formula	symmetry	case	theory	remark	result	observed
rock-salt CTa	Fm-3m	[001]–[110] shear strain: +2.25%	r²SCAN	-	mean distance to the closest neighbouring atom 2.231 angstrom; minimum first-shell coordination distance d_min of C 2.231 angstrom; maximum first-shell bond length around carbon 2.231 angstrom	-
CaICl	C2/m	-	PET-MAD-S 1.6+D3(BJ) (machine-learned potential)	-	bulk modulus K 16 GPa	-
Cu2InO2ScTe2	P4mm	-	MS2	doubtful: it includes the strain energy of another functional's geometry	formation enthalpy -1.2 eV per atom	-
Ga2Mg2Se3Te2	P-3m1	-	TASK	-	direction-averaged hole mass mh (harmonic mean) 0.573 mₑ	-
LaYAl2In2	P-3m1	on the lattice of LaYZn2In2	LDA	-	density of states N(E) averaged over approximately EF ± 0.2 eV 0.509 states/eV per atom	-
FrK3F4	Cmmm	-	PET-MAD-S 1.6 (machine-learned potential)	-	bulk modulus K 32 GPa	-
H5K2Sc	P4/mmm	-	HSE06	doubtful: it includes the strain energy of another functional's geometry	formation enthalpy -0.3 eV per atom	-
In2GaAl2P5	I-4m2	+2.25% shear strain between [110] and [001]	GGA-PBEsol	-	min. optical phonon freq. at Γ (imag. as negative) 58.17 cm^-1; mean clamped-ion dielectric constant 9.834; polarization-averaged long-wavelength refractive index 3.136	-
NiAl2	Fm-3m	-	MS-PBEl	-	volume 15 Å³/atom	-
ordered ScP0.25As0.75	Cmmm	under uniaxial strain of -3% in the [010] direction	r²SCAN	-	density of states N(E) averaged over approximately EF ± 0.2 eV 0.111 states/eV per atom; strain energy 12.63 meV atom⁻¹; σ (uniaxial, tension positive) -7.067 GPa	-
La2Se4Sr	Fd-3m	-	PET-OMAD-S (machine-learned potential)	without LO-TO splitting	highest-frequency Γ mode without LO–TO splitting 167 cm^-1	-
Ba2SrPbTe2S2	P2/m	-	HSE06+BSE	-	refractive index n at 589 nm with electron-hole interaction 3.089	-
Mg2O5W	Cmcm	-	GGA-PBEsol	doubtful: two programs disagree under PBEsol	Hill-averaged shear modulus GH 54.23 GPa; aggregate Young's modulus Y (VRH) 142.4 GPa; Poisson's ratio νH in the Hill approximation 0.313; longitudinal wave speed cL in a polycrystal 6.074 km s⁻¹; transverse sound velocity vt of the polycrystalline aggregate 3.172 km s⁻¹; Debye characteristic temperature from elastic data 461.1 K	-
TeO2	Fdd2	+3% biaxial strain in the (001) plane	r²SCAN	-	lattice constant b 10.70 angstrom; lattice constant c 4.377 angstrom; theoretical density 5.355 g/cm^3; mean distance to the closest neighbouring atom 1.882 angstrom; minimum first-shell coordination distance d_min of Te 1.882 angstrom; maximum first-shell bond length around tellurium 2.162 angstrom	unstrained TeO2 (α (paratellurite), P41212): density = 6 g/cm³ (single crystal)
In2Rh2Sn	P-3m1	-	LDA	-	density of states N(E) averaged over approximately EF ± 0.2 eV 0.458 states/eV per atom	-
In7Pb2	P-31m	-	HSE12s+SOC	-	volume 28 Å³/atom	-
Al2GaP3	I-4m2	under biaxial strain of +1% in the (001) plane	PET-MAD-S 1.6+D3(BJ) (machine-learned potential)	-	volume 20 Å³/atom	-
BeSe	P4/nmm	uniaxial ε_[100] = +1%, ε⊥ = 0	HSE06+D3	-	calculated VBM–CBM gap 3.6 eV	unstrained BeSe (F-43m): band gap = 4.2 eV
NbIrTiAl	F-43m	on the lattice of NbIrCuAl	GGA-PBEsol	-	calculated VBM–CBM gap 0.0 eV	-
Ga3Sr2Zn	Cm	-	mBEEF	doubtful: it includes the strain energy of another functional's geometry	formation enthalpy -0.4 eV per atom	-
GaAl2BN4	I-42m	at 3 GPa	PET-MAD-S 1.6 (machine-learned potential)	-	orientation-averaged phonon thermal conductivity at 300 K 75.33 W/m·K; lattice contribution to the thermal conductivity normal to the c axis at 300 K 80.50 W/m·K; c-axis component of the lattice thermal conductivity tensor at 300 K 64.98 W/m·K; isotropic average of the lattice thermal conductivity tensor at 300 K in the absence of isotopic disorder 78.85 W/m·K	-
ordered Cd0.75Zn0.25Se0.25Te0.75	R3m	(10-10) plane strained biaxially by -2.25%, remaining dimensions unchanged	HSE06	-	mean distance to the closest neighbouring atom 2.659 angstrom; minimum first-shell coordination distance d_min of Cd 2.667 angstrom; maximum first-shell bond length around cadmium 2.789 angstrom	-
Ga	R-3m	-	GGA-PBEsol	-	volume 22 Å³/atom	Ga (Cmcm): volume = 18.63 Å³/atom (220 K, diffraction)
LuNi4Au	F-43m	-	GGA-PBEsol	-	min. optical phonon freq. at Γ (imag. as negative) 110.5 cm^-1	-